First-principles data

Compound	Space group	Case	expt.	Theory	Remark	Result
GaAs	P3m1	Fe substituting for Ga, 1 in 18	undoped GaAs (F-43m): band gap 1.4 eV (300 K)	HSE06 hybrid DFT	doubtful: the k-mesh, or the interpolation on it, may be too coarse	theoretical widest gap near the Fermi level 0.464 eV; theoretical gap between filled and empty levels 0.464 eV; net spin moment of the cell 1 μB; largest spin moment on one atom 2.297 μB
(100)-oriented tetragonal NbSiAs surface	P4/nmm	10.4 Å thick	-	DFT (PBE)	-	work function 4.44 eV
T2-MgAl2C2	-	-	a = 3.377, c = 5.807 Å (single crystal, single-crystal X-ray diffraction)	DFT (PBEsol)	-	lattice constant a 3.376 Å; lattice constant c 5.770 Å
hexagonal Ti3Co3Si2Ge	P-6	-	-	DFT (PBE)	-	density of states within about 0.4 eV of the Fermi level 0.769 states/eV per atom; spin polarisation near the Fermi level 2.66 %; largest spin moment on one atom 0.139 μB
Lu4SO5	C2	-	-	r2SCAN meta-GGA	-	static dielectric constant 17.0
(111)-oriented vacancy-ordered double perovskite cesium tin(IV) iodide surface	-	6.7 Å thick	-	DFT (PBE)	-	electron affinity 4.80 eV
B2 TaMo	-	-	-	PET-OMAD-S (machine-learned potential)	-	volume 16.3 Å³ per atom
La4N2Se3	Pnnm	-	-	MACE-MPA-0 (machine-learned potential)	-	formation energy -1.89 eV per atom
(001)-oriented B1 lithium chloride surface	-	10.2 Å thick	-	DFT (PBE)	-	ionization potential 7.07 eV
hexagonal BaAu5	P6/mmm	-	volume 21.23 Å³/atom (diffraction)	r2SCAN meta-GGA	doubtful	volume 23.2 Å³ per atom
monoclinic ordered Cd0.25Hg0.25Zn0.5S	Cm	-	-	PBE+D3	-	hole mass (harmonic mean over directions) 0.337 m_e
WVS3Te	Pmn21	sheet, 1 layer	-	optB88-vdW	doubtful	work function 5.97 eV